Relaxed structures from a DFT study of Ag on Hf's site in HfO2 (P42/nmc)

They can include metastable forms and reference structures, such as a clean host or a free molecule. Learned potentials proposed many of the starting structures, and made any amorphous part.

A periodic cell (AgHf19O40, charge -1), relaxed in HSE06 with forces of up to 0.15 eV/Å left:
60
Lattice="3.5764 7.1528 -5.2019 3.5764 7.1528 5.2019 7.1528 -3.5764 -5.2019" pbc="T T T"
O 9.873 2.785 -8.027
O 8.095 4.604 -7.485
Hf 6.358 4.422 -6.414
Hf 9.953 4.478 -6.448
O 6.142 2.608 -5.478
O 9.72 2.673 -5.469
O 6.214 6.302 -5.541
O 9.704 6.288 -5.457
O 13.312 9.781 -5.446
O 7.985 8.1 -5.054
O 4.47 4.477 -4.971
O 8.037 0.894 -4.865
O 7.958 4.458 -4.884
O 11.395 8.067 -4.806
Hf 8.192 -0.885 -3.857
Hf 4.482 2.702 -3.924
Hf 4.514 6.224 -3.866
Hf 8.078 6.348 -3.939
Hf 8.176 9.793 -3.882
Hf 11.703 9.868 -3.905
Hf 8.125 2.691 -3.838
Hf 11.608 6.271 -3.841
O 6.312 5.967 -3.011
O 6.385 10.109 -2.957
O 2.696 2.536 -2.919
O 9.901 2.596 -2.861
O 6.26 2.745 -2.906
O 6.406 -0.949 -2.796
O 9.824 6.187 -2.806
O 9.941 9.911 -2.828
O 8.176 8.062 -2.553
O 4.623 0.89 -2.427
O 4.382 4.389 -2.363
O 8.073 0.964 -2.257
O 8.126 4.313 -2.258
O 11.652 7.99 -2.292
O 8.229 11.747 -2.344
O 4.687 8.063 -2.167
Hf 2.8 0.877 -1.441
Hf 6.272 4.448 -1.434
Hf 9.81 8.013 -1.372
Hf 6.407 11.65 -1.413
Hf 6.331 0.919 -1.243
Hf 2.671 4.442 -1.188
Hf 9.871 4.485 -1.205
Ag 6.257 8.044 -0.942
O 5.919 6.162 -0.41
O 2.484 2.596 -0.328
O 6.202 2.733 -0.266
O 6.127 9.961 -0.264
O 9.754 6.317 -0.22
O 7.875 8.008 0.209
O 4.292 4.413 0.292
O 8.01 4.513 0.311
O 0.677 0.873 0.464
O 4.135 8.065 0.464
Hf 4.524 6.222 1.292
Hf 8.223 6.24 1.391
O 6.343 6.449 2.187
O 4.473 8.003 3.01

A periodic cell (AgHf19O40, charge -2, net moment 1 μB), relaxed in HSE06:
60
Lattice="3.5764 7.1528 -5.2019 3.5764 7.1528 5.2019 7.1528 -3.5764 -5.2019" pbc="T T T"
O 9.754 2.357 -8.16
O 8.163 4.459 -7.563
Hf 6.324 4.474 -6.534
Hf 9.842 4.558 -6.388
O 6.475 2.69 -5.551
O 6.428 6.272 -5.557
O 9.811 2.694 -5.531
O 9.715 6.367 -5.502
O 13.424 9.818 -5.472
O 8.021 8.153 -4.98
O 4.634 4.466 -4.932
O 8.113 4.489 -4.895
O 11.421 8.108 -4.865
O 8.099 0.857 -4.848
Hf 8.05 6.359 -3.982
Hf 11.609 9.928 -3.961
Hf 8.038 -0.982 -3.92
Hf 4.381 2.714 -3.854
Hf 8.035 2.689 -3.884
Hf 4.419 6.226 -3.859
Hf 11.631 6.339 -3.859
Hf 8.073 9.896 -3.88
O 6.271 6.029 -2.987
O 6.291 -0.742 -2.881
O 6.213 2.573 -2.94
O 9.896 2.688 -2.914
O 9.795 6.01 -2.916
O 9.884 9.944 -2.908
O 2.655 2.654 -2.751
O 6.232 9.836 -2.811
O 4.24 7.933 -2.486
O 8.223 8.011 -2.484
O 4.411 0.866 -2.348
O 8.014 4.242 -2.264
O 4.451 4.396 -2.288
O 11.532 7.859 -2.252
O 8.053 11.54 -2.287
O 8.098 0.996 -2.241
Ag 6.246 8.121 -1.459
Hf 9.84 4.431 -1.404
Hf 6.261 1.001 -1.344
Hf 2.619 4.475 -1.275
Hf 6.25 4.606 -1.302
Hf 6.3 11.598 -1.283
Hf 2.693 0.945 -1.243
Hf 9.795 8.035 -1.221
O 6.209 2.786 -0.304
O 9.919 6.194 -0.283
O 6.251 6.381 -0.271
O 2.672 2.7 -0.19
O 6.223 10.026 -0.028
O 0.99 0.825 0.236
O 8.045 4.546 0.248
O 4.454 4.533 0.296
O 4.268 8.141 0.322
O 8.262 8.107 0.323
Hf 8.074 6.336 1.306
Hf 4.508 6.363 1.254
O 6.282 6.123 2.269
O 4.538 7.952 2.872

A periodic cell (AgHf19O40, charge -3), relaxed in HSE06 with forces of up to 0.25 eV/Å left:
60
Lattice="3.5764 7.1528 -5.2019 3.5764 7.1528 5.2019 7.1528 -3.5764 -5.2019" pbc="T T T"
O 9.794 2.404 -8.14
O 8.178 4.558 -7.517
Hf 6.367 4.473 -6.451
Hf 9.891 4.517 -6.42
O 6.481 2.648 -5.586
O 9.612 2.711 -5.585
O 6.355 6.299 -5.464
O 9.734 6.323 -5.512
O 13.493 9.703 -5.491
O 8.026 8.143 -5.012
O 8.087 0.838 -4.852
O 4.712 4.412 -4.91
O 8.012 4.524 -4.852
O 11.343 8.081 -4.863
Hf 8.062 -1.025 -3.961
Hf 8.036 6.384 -3.96
Hf 4.345 2.664 -3.856
Hf 8.049 2.682 -3.902
Hf 4.445 6.208 -3.907
Hf 11.582 6.277 -3.897
Hf 11.625 9.83 -3.909
Hf 8.076 9.878 -3.912
O 6.202 2.646 -2.951
O 9.896 2.722 -2.952
O 6.32 -0.649 -2.901
O 9.78 6.018 -2.899
O 6.266 6.062 -2.932
O 6.256 10.032 -2.933
O 9.878 10.121 -2.941
O 2.589 2.663 -2.794
O 4.236 7.996 -2.556
O 8.289 8.099 -2.553
O 4.431 0.985 -2.342
O 4.404 4.372 -2.299
O 11.495 7.966 -2.315
O 8.117 11.723 -2.297
O 8.082 1.126 -2.218
O 8.017 4.245 -2.219
Hf 6.257 0.996 -1.35
Hf 9.841 4.363 -1.351
Hf 6.21 4.522 -1.384
Hf 6.31 11.563 -1.379
Hf 2.685 0.892 -1.302
Hf 2.578 4.464 -1.251
Ag 6.262 8.041 -1.304
Hf 9.781 7.991 -1.215
O 2.59 2.638 -0.262
O 6.184 2.809 -0.288
O 9.943 6.187 -0.309
O 6.313 6.017 -0.051
O 6.211 10.065 -0.055
O 0.92 0.79 0.188
O 8.336 4.428 0.341
O 4.233 4.525 0.293
O 4.277 8.039 0.324
O 8.244 8.047 0.327
Hf 8.094 6.23 1.304
Hf 4.602 6.273 1.347
O 6.355 6.282 2.41
O 4.516 7.962 2.856

A periodic cell (AgHf19O40, charge -4, net moment 1 μB), relaxed in HSE06:
60
Lattice="3.5764 7.1528 -5.2019 3.5764 7.1528 5.2019 7.1528 -3.5764 -5.2019" pbc="T T T"
O 9.824 2.399 -8.146
O 8.185 4.567 -7.502
Hf 6.368 4.469 -6.463
Hf 9.906 4.503 -6.43
O 6.522 2.655 -5.592
O 9.576 2.713 -5.592
O 9.827 6.292 -5.527
O 13.465 9.734 -5.486
O 6.283 6.314 -5.448
O 8.153 8.1 -5.12
O 4.692 4.415 -4.891
O 8.113 0.812 -4.841
O 7.988 4.558 -4.84
O 11.363 8.076 -4.844
Hf 8.151 -1.062 -3.952
Hf 4.503 6.302 -3.952
Hf 8.019 9.791 -3.953
Hf 8.05 2.685 -3.885
Hf 11.54 6.24 -3.913
Hf 7.951 6.429 -3.949
Hf 11.625 9.834 -3.901
Hf 4.321 2.694 -3.824
O 6.196 2.593 -2.974
O 9.904 2.783 -2.977
O 6.367 -0.64 -2.922
O 6.246 5.967 -2.891
O 9.736 6.012 -2.921
O 6.278 10.134 -2.891
O 9.852 10.136 -2.947
O 2.562 2.661 -2.776
O 4.243 7.987 -2.579
O 8.289 8.113 -2.579
O 4.426 0.958 -2.377
O 11.491 7.965 -2.302
O 8.122 1.184 -2.183
O 7.981 4.192 -2.185
O 4.399 4.281 -2.245
O 8.123 11.826 -2.241
Hf 6.281 0.978 -1.374
Hf 9.822 4.385 -1.371
Hf 2.686 0.895 -1.324
Hf 2.578 4.476 -1.263
Hf 6.189 4.516 -1.325
Ag 6.265 8.045 -1.329
Hf 6.335 11.575 -1.32
Hf 9.773 8.014 -1.223
O 6.217 2.783 -0.283
O 9.856 6.225 -0.325
O 2.667 2.631 -0.246
O 6.331 6.047 -0.036
O 6.198 10.042 -0.037
O 0.8 0.84 0.082
O 4.256 4.529 0.31
O 4.294 7.996 0.305
O 8.232 8.097 0.308
O 8.322 4.44 0.361
Hf 8.139 6.273 1.289
Hf 4.629 6.248 1.379
O 6.386 6.29 2.426
O 4.523 7.993 2.822

A periodic cell (AgHf19O40, charge -1, net moment 2 μB), relaxed in HSE06 with forces of up to 0.11 eV/Å left:
60
Lattice="3.5764 7.1528 -5.2019 3.5764 7.1528 5.2019 7.1528 -3.5764 -5.2019" pbc="T T T"
O 9.857 2.721 -8.053
O 8.059 4.486 -7.514
Hf 9.928 4.481 -6.554
Hf 6.316 4.452 -6.413
O 6.251 2.627 -5.474
O 9.774 2.734 -5.471
O 9.766 6.225 -5.494
O 6.267 6.304 -5.484
O 13.385 9.76 -5.447
O 8.088 0.884 -4.881
O 4.57 4.476 -4.936
O 7.951 4.462 -4.893
O 8.055 8.062 -4.947
O 11.389 8.079 -4.833
Hf 8.107 -0.927 -3.902
Hf 4.461 2.711 -3.894
Hf 8.076 2.676 -3.87
Hf 4.506 6.246 -3.878
Hf 8.035 6.273 -3.917
Hf 11.638 6.294 -3.864
Hf 8.054 9.83 -3.89
Hf 11.646 9.843 -3.86
O 6.315 -0.952 -2.881
O 6.25 2.736 -2.887
O 9.886 2.652 -2.871
O 6.275 6.001 -2.946
O 9.808 6.309 -2.878
O 9.84 9.803 -2.853
O 6.277 10.094 -2.932
O 2.687 2.609 -2.848
O 4.585 8.034 -2.365
O 7.962 8.063 -2.373
O 4.536 0.894 -2.345
O 8.024 0.994 -2.256
O 4.404 4.428 -2.317
O 8.115 4.388 -2.298
O 11.64 8.018 -2.287
O 8.161 11.692 -2.332
Hf 2.724 0.889 -1.372
Hf 6.272 4.463 -1.411
Hf 6.332 11.632 -1.405
Hf 9.767 8.028 -1.35
Hf 6.274 0.926 -1.223
Hf 9.858 4.429 -1.236
Hf 2.666 4.473 -1.2
Ag 6.257 8.055 -1.026
O 2.623 2.621 -0.27
O 6.168 2.755 -0.264
O 9.813 6.275 -0.282
O 6.238 6.095 -0.189
O 6.193 10.034 -0.16
O 0.81 0.864 0.284
O 8.132 4.442 0.3
O 4.298 4.473 0.305
O 8.025 8.048 0.279
O 4.447 8.057 0.281
Hf 4.533 6.236 1.311
Hf 8.091 6.233 1.307
O 6.307 6.352 2.331
O 4.455 8.06 2.88

A periodic cell (AgHf19O40, charge +1, net moment 2 μB), relaxed in HSE06 with forces of up to 0.13 eV/Å left:
60
Lattice="3.5764 7.1528 -5.2019 3.5764 7.1528 5.2019 7.1528 -3.5764 -5.2019" pbc="T T T"
O 9.835 2.725 -8.002
O 8.082 4.538 -7.497
Hf 9.963 4.398 -6.508
Hf 6.301 4.421 -6.419
O 6.249 6.268 -5.502
O 9.872 2.635 -5.391
O 6.175 2.657 -5.375
O 9.853 6.166 -5.378
O 13.354 9.947 -5.375
O 8.02 0.873 -4.91
O 8.011 4.417 -4.917
O 4.436 4.531 -4.863
O 8.06 7.988 -4.93
O 11.639 8.044 -4.86
Hf 4.356 6.391 -3.984
Hf 4.414 2.737 -3.859
Hf 8.019 2.654 -3.851
Hf 8.137 6.215 -3.923
Hf 11.644 6.232 -3.893
Hf 8.069 9.78 -3.904
Hf 11.567 9.857 -3.85
Hf 8.177 -0.865 -3.811
O 6.218 6.083 -3.021
O 6.359 10.172 -2.88
O 6.361 -0.919 -2.768
O 2.628 2.587 -2.799
O 6.247 2.656 -2.793
O 9.767 2.653 -2.783
O 9.842 6.277 -2.803
O 9.813 9.904 -2.764
O 4.555 8.072 -2.43
O 8.018 8.077 -2.394
O 4.526 0.848 -2.302
O 8.032 0.911 -2.264
O 4.399 4.29 -2.281
O 8.044 4.432 -2.338
O 11.597 8.082 -2.291
O 8.119 11.872 -2.207
O 6.201 6.194 -1.613
Hf 2.685 0.888 -1.343
Hf 6.228 4.158 -1.305
Hf 2.633 4.453 -1.269
Hf 9.804 4.531 -1.305
Hf 9.759 8.036 -1.257
Hf 6.287 11.685 -1.268
Hf 6.278 0.773 -1.242
Ag 6.3 8.138 -1.06
O 2.79 2.692 -0.219
O 9.725 6.253 -0.2
O 6.272 2.521 -0.14
O 6.276 9.959 -0.132
O 0.918 0.987 0.209
O 4.518 7.982 0.249
O 4.736 4.527 0.318
O 7.786 4.539 0.294
O 7.985 8.008 0.292
Hf 4.38 6.219 1.429
Hf 8.177 6.246 1.417
O 6.285 6.445 2.102
O 4.408 8.007 2.862

A periodic cell (AgHf19O40, charge +1), relaxed in DD-RSH-CAM with forces of up to 0.16 eV/Å left:
60
Lattice="3.5764 7.1528 -5.2019 3.5764 7.1528 5.2019 7.1528 -3.5764 -5.2019" pbc="T T T"
O 9.848 2.837 -7.987
O 8.071 4.638 -7.475
Hf 6.319 4.405 -6.435
Hf 9.927 4.419 -6.407
O 6.159 6.235 -5.5
O 6.17 2.629 -5.392
O 9.806 2.588 -5.388
O 9.824 6.251 -5.366
O 13.362 9.904 -5.366
O 7.996 7.97 -5.076
O 8.019 0.841 -4.896
O 4.326 4.439 -4.88
O 8.036 4.427 -4.916
O 11.668 8.041 -4.855
Hf 4.349 6.275 -3.981
Hf 4.424 2.665 -3.876
Hf 8.037 2.651 -3.866
Hf 11.63 6.219 -3.876
Hf 8.198 6.276 -3.912
Hf 8.112 9.721 -3.947
Hf 11.611 9.843 -3.862
Hf 8.212 -0.865 -3.759
O 6.256 6.205 -3.019
O 6.432 10.181 -2.899
O 6.368 -0.929 -2.772
O 2.649 2.588 -2.822
O 9.748 2.629 -2.755
O 6.23 2.689 -2.811
O 9.892 6.17 -2.776
O 9.858 10.002 -2.804
O 8.258 8.047 -2.622
O 4.547 0.862 -2.414
O 8.034 0.899 -2.277
O 4.412 4.402 -2.322
O 8.034 4.419 -2.33
O 11.618 8.106 -2.301
O 4.637 8.219 -2.161
O 8.133 11.913 -2.174
O 6.324 6.28 -1.625
Hf 2.73 0.846 -1.352
Hf 6.272 0.782 -1.298
Hf 6.231 4.187 -1.309
Hf 9.799 4.515 -1.261
Hf 9.788 8.016 -1.304
Hf 6.295 11.665 -1.285
Hf 2.65 4.43 -1.248
Ag 6.269 8.123 -1.02
O 6.264 2.517 -0.179
O 2.771 2.667 -0.239
O 9.674 6.275 -0.215
O 6.148 9.85 -0.205
O 7.881 8.005 0.172
O 4.73 4.538 0.292
O 7.809 4.517 0.284
O 0.842 0.963 0.395
O 4.226 7.984 0.438
Hf 8.189 6.223 1.404
Hf 4.363 6.212 1.466
O 6.288 6.488 2.051
O 4.437 7.949 3.011

A periodic cell (AgHf19O40, net moment 1 μB), relaxed in DD-RSH-CAM with forces of up to 0.21 eV/Å left:
60
Lattice="3.5764 7.1528 -5.2019 3.5764 7.1528 5.2019 7.1528 -3.5764 -5.2019" pbc="T T T"
O 9.879 2.796 -8.046
O 8.042 4.536 -7.528
Hf 9.941 4.458 -6.479
Hf 6.316 4.434 -6.443
O 6.132 2.635 -5.478
O 9.768 2.643 -5.461
O 6.26 6.283 -5.549
O 9.724 6.254 -5.461
O 13.319 9.807 -5.452
O 4.451 4.496 -4.98
O 7.984 0.881 -4.911
O 7.978 4.41 -4.935
O 8.037 8.063 -4.911
O 11.47 8.056 -4.849
Hf 8.054 6.213 -3.966
Hf 4.486 2.726 -3.92
Hf 4.507 6.234 -3.871
Hf 8.116 9.855 -3.922
Hf 11.673 9.86 -3.904
Hf 8.15 -0.899 -3.844
Hf 8.116 2.662 -3.845
Hf 11.593 6.28 -3.834
O 6.292 5.958 -3.016
O 6.347 10.12 -2.963
O 2.699 2.55 -2.922
O 9.894 2.594 -2.855
O 6.276 2.772 -2.914
O 9.888 9.767 -2.858
O 6.366 -0.997 -2.81
O 9.795 6.408 -2.835
O 4.598 0.878 -2.351
O 4.406 4.398 -2.377
O 8.092 8.057 -2.393
O 8.199 11.693 -2.371
O 8.038 0.953 -2.292
O 8.165 4.416 -2.336
O 11.714 8.021 -2.3
O 4.673 8.07 -2.153
Hf 2.756 0.891 -1.407
Hf 6.298 4.456 -1.441
Hf 6.365 11.644 -1.408
Hf 9.957 8.03 -1.289
Hf 6.313 0.898 -1.206
Hf 2.722 4.442 -1.229
Hf 9.852 4.477 -1.173
Ag 6.235 8.051 -0.867
O 5.99 6.176 -0.406
O 2.601 2.628 -0.298
O 6.224 2.724 -0.283
O 6.17 9.941 -0.288
O 9.759 6.298 -0.206
O 4.376 4.439 0.245
O 8.008 4.505 0.28
O 7.867 8.014 0.278
O 0.768 0.88 0.426
O 4.14 8.061 0.467
Hf 4.496 6.216 1.277
Hf 8.169 6.228 1.395
O 6.293 6.447 2.213
O 4.433 8.118 3.009

A periodic cell (AgHf19O40, charge -1), relaxed in DD-RSH-CAM with forces of up to 0.20 eV/Å left:
60
Lattice="3.5764 7.1528 -5.2019 3.5764 7.1528 5.2019 7.1528 -3.5764 -5.2019" pbc="T T T"
O 9.875 2.785 -8.033
O 8.096 4.606 -7.48
Hf 6.356 4.422 -6.415
Hf 9.952 4.478 -6.446
O 6.139 2.607 -5.485
O 9.722 2.675 -5.471
O 6.218 6.301 -5.546
O 9.706 6.287 -5.459
O 13.314 9.781 -5.451
O 7.987 8.099 -5.052
O 4.47 4.476 -4.967
O 8.041 0.895 -4.861
O 7.957 4.457 -4.881
O 11.391 8.068 -4.803
Hf 8.19 -0.884 -3.858
Hf 4.481 2.701 -3.925
Hf 4.513 6.221 -3.867
Hf 8.08 6.348 -3.939
Hf 8.175 9.792 -3.883
Hf 11.704 9.868 -3.906
Hf 8.124 2.691 -3.837
Hf 11.609 6.272 -3.841
O 6.312 5.964 -3.017
O 6.383 10.112 -2.964
O 2.697 2.532 -2.923
O 9.901 2.592 -2.864
O 6.26 2.747 -2.911
O 6.406 -0.948 -2.801
O 9.827 6.187 -2.811
O 9.943 9.914 -2.836
O 8.186 8.063 -2.556
O 4.622 0.888 -2.424
O 4.382 4.388 -2.359
O 8.071 0.966 -2.254
O 8.127 4.312 -2.254
O 11.654 7.989 -2.287
O 8.227 11.746 -2.339
O 4.691 8.065 -2.15
Hf 2.797 0.878 -1.441
Hf 6.271 4.45 -1.439
Hf 9.811 8.013 -1.376
Hf 6.403 11.647 -1.415
Hf 6.328 0.919 -1.241
Hf 2.673 4.444 -1.186
Hf 9.87 4.485 -1.203
Ag 6.249 8.042 -0.928
O 5.924 6.165 -0.411
O 2.486 2.598 -0.332
O 6.201 2.734 -0.273
O 6.129 9.959 -0.269
O 9.751 6.319 -0.224
O 7.865 8.008 0.21
O 4.291 4.413 0.296
O 8.017 4.512 0.317
O 0.681 0.873 0.469
O 4.137 8.064 0.468
Hf 4.523 6.22 1.293
Hf 8.22 6.241 1.392
O 6.341 6.448 2.187
O 4.472 8.004 3.016

A periodic cell (AgHf19O40, charge -2, net moment 1 μB), relaxed in DD-RSH-CAM:
60
Lattice="3.5764 7.1528 -5.2019 3.5764 7.1528 5.2019 7.1528 -3.5764 -5.2019" pbc="T T T"
O 9.753 2.357 -8.165
O 8.16 4.46 -7.557
Hf 6.322 4.475 -6.535
Hf 9.841 4.555 -6.387
O 6.473 2.692 -5.555
O 6.43 6.272 -5.561
O 9.812 2.692 -5.535
O 9.714 6.366 -5.507
O 13.424 9.819 -5.478
O 8.018 8.153 -4.976
O 4.631 4.469 -4.925
O 8.114 4.489 -4.893
O 11.42 8.108 -4.86
O 8.1 0.859 -4.846
Hf 8.053 6.357 -3.983
Hf 11.608 9.927 -3.961
Hf 8.038 -0.979 -3.92
Hf 4.383 2.715 -3.854
Hf 8.034 2.69 -3.883
Hf 4.419 6.229 -3.857
Hf 11.634 6.338 -3.859
Hf 8.071 9.893 -3.878
O 6.272 6.032 -2.989
O 6.29 -0.742 -2.887
O 6.214 2.573 -2.941
O 9.895 2.691 -2.918
O 9.798 6.009 -2.921
O 9.883 9.949 -2.914
O 2.657 2.654 -2.754
O 6.231 9.83 -2.81
O 4.238 7.935 -2.482
O 8.227 8.009 -2.48
O 4.411 0.868 -2.345
O 8.015 4.245 -2.262
O 4.452 4.398 -2.285
O 8.052 11.538 -2.282
O 8.097 0.997 -2.237
O 11.533 7.857 -2.248
Ag 6.247 8.113 -1.458
Hf 9.84 4.433 -1.407
Hf 6.26 0.999 -1.344
Hf 2.62 4.475 -1.278
Hf 6.25 4.603 -1.303
Hf 6.298 11.599 -1.284
Hf 2.694 0.945 -1.242
Hf 9.796 8.036 -1.22
O 6.208 2.784 -0.308
O 9.919 6.194 -0.288
O 6.248 6.377 -0.276
O 2.671 2.701 -0.195
O 6.224 10.03 -0.03
O 0.993 0.827 0.241
O 4.454 4.532 0.302
O 8.046 4.545 0.253
O 4.267 8.14 0.325
O 8.262 8.107 0.326
Hf 8.073 6.335 1.306
Hf 4.508 6.361 1.254
O 6.281 6.125 2.265
O 4.538 7.951 2.875

A periodic cell (AgHf19O40, charge -3), relaxed in DD-RSH-CAM:
60
Lattice="3.5764 7.1528 -5.2019 3.5764 7.1528 5.2019 7.1528 -3.5764 -5.2019" pbc="T T T"
O 9.793 2.403 -8.146
O 8.172 4.562 -7.508
Hf 6.359 4.474 -6.456
Hf 9.89 4.516 -6.424
O 6.48 2.651 -5.588
O 9.614 2.709 -5.587
O 6.359 6.299 -5.468
O 9.736 6.321 -5.515
O 13.497 9.708 -5.497
O 8.024 8.142 -5.008
O 8.086 0.839 -4.853
O 4.713 4.418 -4.902
O 8.011 4.521 -4.852
O 11.343 8.082 -4.859
Hf 8.059 -1.022 -3.959
Hf 8.039 6.381 -3.957
Hf 4.35 2.669 -3.854
Hf 8.05 2.68 -3.901
Hf 4.445 6.212 -3.905
Hf 11.584 6.277 -3.896
Hf 11.624 9.83 -3.906
Hf 8.075 9.877 -3.905
O 6.206 2.646 -2.952
O 9.893 2.722 -2.953
O 6.315 -0.648 -2.909
O 9.783 6.016 -2.906
O 6.269 6.06 -2.936
O 6.252 10.033 -2.937
O 9.881 10.122 -2.948
O 2.592 2.66 -2.798
O 4.227 7.997 -2.557
O 8.297 8.098 -2.555
O 4.43 0.988 -2.339
O 4.406 4.376 -2.296
O 11.501 7.961 -2.307
O 8.115 11.72 -2.293
O 8.08 1.123 -2.215
O 8.02 4.247 -2.216
Hf 6.256 0.989 -1.351
Hf 9.843 4.369 -1.351
Hf 6.21 4.521 -1.384
Hf 6.311 11.565 -1.381
Hf 2.684 0.891 -1.303
Hf 2.585 4.463 -1.254
Ag 6.262 8.042 -1.304
Hf 9.784 7.994 -1.22
O 2.588 2.637 -0.266
O 6.179 2.803 -0.296
O 9.939 6.19 -0.313
O 6.212 10.075 -0.051
O 6.312 6.008 -0.05
O 0.922 0.794 0.192
O 8.337 4.426 0.345
O 4.232 4.52 0.299
O 4.274 8.036 0.329
O 8.247 8.05 0.331
Hf 8.091 6.23 1.304
Hf 4.596 6.266 1.349
O 6.353 6.286 2.404
O 4.517 7.959 2.859

A periodic cell (AgHf19O40, charge -4, net moment 1 μB), relaxed in DD-RSH-CAM:
60
Lattice="3.5764 7.1528 -5.2019 3.5764 7.1528 5.2019 7.1528 -3.5764 -5.2019" pbc="T T T"
O 9.823 2.397 -8.151
O 8.182 4.569 -7.495
Hf 6.365 4.47 -6.463
Hf 9.903 4.501 -6.429
O 6.519 2.658 -5.594
O 9.579 2.71 -5.594
O 6.286 6.314 -5.45
O 9.832 6.29 -5.532
O 13.467 9.737 -5.492
O 8.155 8.097 -5.118
O 4.691 4.42 -4.885
O 8.114 0.814 -4.841
O 7.987 4.555 -4.84
O 11.362 8.077 -4.839
Hf 8.148 -1.058 -3.952
Hf 4.502 6.306 -3.952
Hf 8.019 9.788 -3.954
Hf 8.05 2.685 -3.885
Hf 11.544 6.241 -3.914
Hf 7.954 6.425 -3.95
Hf 11.625 9.834 -3.902
Hf 4.325 2.697 -3.822
O 6.199 2.593 -2.974
O 9.902 2.783 -2.977
O 9.853 10.136 -2.952
O 6.361 -0.64 -2.928
O 6.245 5.964 -2.893
O 9.742 6.012 -2.927
O 6.278 10.137 -2.893
O 2.565 2.658 -2.78
O 4.232 7.99 -2.581
O 8.298 8.111 -2.58
O 4.426 0.961 -2.374
O 11.494 7.963 -2.296
O 8.118 1.181 -2.182
O 7.985 4.195 -2.183
O 4.4 4.28 -2.241
O 8.123 11.826 -2.237
Hf 6.278 0.976 -1.372
Hf 9.825 4.388 -1.37
Hf 2.686 0.895 -1.324
Hf 2.581 4.474 -1.263
Hf 6.192 4.513 -1.328
Ag 6.265 8.045 -1.326
Hf 6.332 11.579 -1.323
Hf 9.776 8.016 -1.221
O 6.215 2.781 -0.289
O 9.852 6.227 -0.33
O 2.664 2.631 -0.249
O 6.328 6.035 -0.035
O 6.201 10.053 -0.036
O 0.798 0.844 0.084
O 4.256 4.524 0.316
O 4.292 7.997 0.309
O 8.234 8.096 0.312
O 8.323 4.439 0.366
Hf 8.135 6.272 1.288
Hf 4.624 6.246 1.38
O 6.383 6.293 2.422
O 4.524 7.991 2.826

A periodic cell (AgHf19O40, charge -1, net moment 2 μB), relaxed in DD-RSH-CAM with forces of up to 0.11 eV/Å left:
60
Lattice="3.5764 7.1528 -5.2019 3.5764 7.1528 5.2019 7.1528 -3.5764 -5.2019" pbc="T T T"
O 9.858 2.722 -8.059
O 8.059 4.486 -7.509
Hf 9.928 4.479 -6.553
Hf 6.314 4.452 -6.412
O 6.25 2.627 -5.48
O 9.774 2.732 -5.476
O 9.767 6.225 -5.499
O 6.271 6.305 -5.49
O 13.386 9.76 -5.453
O 8.09 0.883 -4.876
O 4.574 4.477 -4.931
O 7.95 4.461 -4.891
O 8.056 8.063 -4.94
O 11.386 8.081 -4.828
Hf 8.108 -0.927 -3.903
Hf 4.459 2.71 -3.897
Hf 8.076 2.676 -3.869
Hf 4.506 6.244 -3.879
Hf 8.035 6.271 -3.92
Hf 11.64 6.295 -3.865
Hf 8.053 9.833 -3.891
Hf 11.646 9.845 -3.859
O 6.276 5.995 -2.955
O 6.317 -0.956 -2.886
O 2.688 2.606 -2.852
O 9.885 2.649 -2.874
O 6.249 2.739 -2.892
O 9.808 6.312 -2.883
O 9.839 9.802 -2.859
O 6.277 10.098 -2.938
O 4.588 8.032 -2.356
O 7.96 8.062 -2.366
O 4.536 0.894 -2.338
O 8.022 0.996 -2.252
O 4.404 4.427 -2.315
O 8.117 4.386 -2.295
O 11.641 8.018 -2.282
O 8.16 11.694 -2.328
Hf 2.724 0.889 -1.374
Hf 6.272 4.461 -1.418
Hf 9.768 8.028 -1.35
Hf 6.329 11.63 -1.407
Hf 6.273 0.926 -1.219
Hf 9.858 4.429 -1.233
Hf 2.667 4.472 -1.198
Ag 6.256 8.052 -1.014
O 2.623 2.622 -0.273
O 6.166 2.757 -0.271
O 9.812 6.276 -0.287
O 6.237 6.097 -0.198
O 6.194 10.036 -0.164
O 0.81 0.864 0.29
O 8.134 4.444 0.306
O 4.298 4.474 0.308
O 8.025 8.047 0.285
O 4.448 8.057 0.288
Hf 4.53 6.236 1.312
Hf 8.093 6.235 1.307
O 6.307 6.355 2.323
O 4.454 8.059 2.886

A periodic cell (AgHf19O40, charge +1, net moment 2 μB), relaxed in DD-RSH-CAM:
60
Lattice="3.5764 7.1528 -5.2019 3.5764 7.1528 5.2019 7.1528 -3.5764 -5.2019" pbc="T T T"
O 9.835 2.724 -8.009
O 8.084 4.539 -7.494
Hf 9.969 4.397 -6.511
Hf 6.302 4.424 -6.419
O 6.254 6.269 -5.505
O 9.87 2.635 -5.398
O 6.173 2.656 -5.38
O 9.85 6.165 -5.383
O 13.36 9.943 -5.38
O 8.017 0.871 -4.903
O 8.004 4.414 -4.91
O 4.438 4.532 -4.86
O 8.065 7.989 -4.918
O 11.634 8.042 -4.855
Hf 4.357 6.393 -3.984
Hf 4.411 2.741 -3.859
Hf 8.136 6.209 -3.927
Hf 11.641 6.226 -3.897
Hf 8.071 9.788 -3.906
Hf 11.566 9.853 -3.852
Hf 8.175 -0.869 -3.805
Hf 8.018 2.652 -3.849
O 6.22 6.088 -3.013
O 6.358 10.177 -2.889
O 6.357 -0.911 -2.77
O 2.626 2.586 -2.807
O 6.245 2.661 -2.796
O 9.768 2.651 -2.788
O 9.838 6.273 -2.808
O 9.815 9.902 -2.77
O 4.549 8.077 -2.431
O 8.019 8.088 -2.381
O 4.524 0.847 -2.298
O 8.03 0.912 -2.258
O 4.397 4.286 -2.278
O 8.045 4.426 -2.335
O 11.597 8.082 -2.284
O 8.12 11.871 -2.206
O 6.208 6.198 -1.621
Hf 2.685 0.89 -1.343
Hf 6.228 4.16 -1.309
Hf 2.633 4.452 -1.268
Hf 9.805 4.529 -1.304
Hf 9.767 8.036 -1.252
Hf 6.288 11.685 -1.272
Hf 6.275 0.774 -1.24
Ag 6.314 8.14 -1.058
O 2.79 2.69 -0.226
O 9.722 6.253 -0.204
O 6.271 2.526 -0.147
O 6.279 9.959 -0.139
O 0.918 0.987 0.211
O 4.734 4.528 0.319
O 7.794 4.534 0.297
O 4.513 7.982 0.255
O 7.979 8.007 0.293
Hf 4.38 6.223 1.43
Hf 8.176 6.242 1.422
O 6.284 6.44 2.102
O 4.409 8.005 2.867
